Compound & Space group & System & Method & Result & lab value \\
\hline
Bi2Te3 & P-3m1, trigonal & - & HSE06+D3 & calculated E_gap 1.10 eV & Bi2Te3 (R-3m): band gap 0.15 eV (300 K) \\
CdCuNaS2 & P3m1, trigonal & - & r2SCAN+rVV10 & calculated E_gap 0.46 eV & - \\
NbRh & Pmma, orthorhombic & - & DFT-HSE06 & formation energy -0.55 eV per atom & - \\
Pt2S2Se4Ti & P3m1, trigonal & 0.5 GPa & r2SCAN+D3(BJ)-ATM & average volume per atom 20.7 Å3/atom & - \\
In2S4Sc & Imma, orthorhombic & +3% shear, axes [100] and [001] & DFT-r2SCAN & DOS near EF (about ±0.4 eV) 0.401 states/eV per atom; E_strain 1.838 meV atom⁻¹; shear stress component 0.837 GPa & - \\
AlBi3O & Pm-3m, cubic & - & DFT-PBEsol & average volume per atom 23.5 Å3/atom & - \\
AlLa4NO8Si & P21/c, monoclinic & - & DFT-HSE06 & calculated E_gap 5.00 eV & - \\
CoTaW6 & P4/mmm, tetragonal & lattice fixed to that of TaW6Mo & DFT-HSE06 & magnetization M 0.29 μB/atom & - \\
Al3CoCu8Ti4 & P4/mmm, tetragonal & - & DFT (LDA) & magnetization M 0.08 μB/atom & - \\
Cs2KHS2O8 & C2/m & - & MACE-MPA-0 (machine-learned potential) & bulk modulus B 20 GPa & - \\
Ag3F7Hf & Cm, monoclinic & +2.4% uniaxial deformation along [100] & DFT-r2SCAN & calculated Eg^dir 1.986 eV & - \\
RbBi2 & Fd-3m & - & MACE-MPA-0 (machine-learned potential) & isotropic aggregate VP 2.380 km/s; polycrystalline transverse sound velocity 1.121 km/s; Debye temperature ΘD from the average sound velocity 111.6 K & Debye temperature 127 K (single crystal, calorimetric, low-temperature specific heat) \\
2H-Te2W & P63/mmc, hexagonal & +0.75% uniaxial deformation along [11-20] & vdW-DF-C09 & average volume per atom 24.9 Å3/atom & - \\
C2CrLa & Amm2, orthorhombic & - & DFT (LDA) & magnetization M 0.26 μB/atom & - \\
3R-CuInO2 & - & -1.5% uniaxial deformation along [1-100] & DFT-r2SCAN & average volume per atom 13.7 Å3/atom & unstrained CuInO2 (R-3m): volume 13.60 Å³/atom (diffraction) \\
Cl4F2SnTl2 & C2/m, monoclinic & +1% (001) biaxial strain & DFT-HSE06 & calculated Eg^dir 4.505 eV & - \\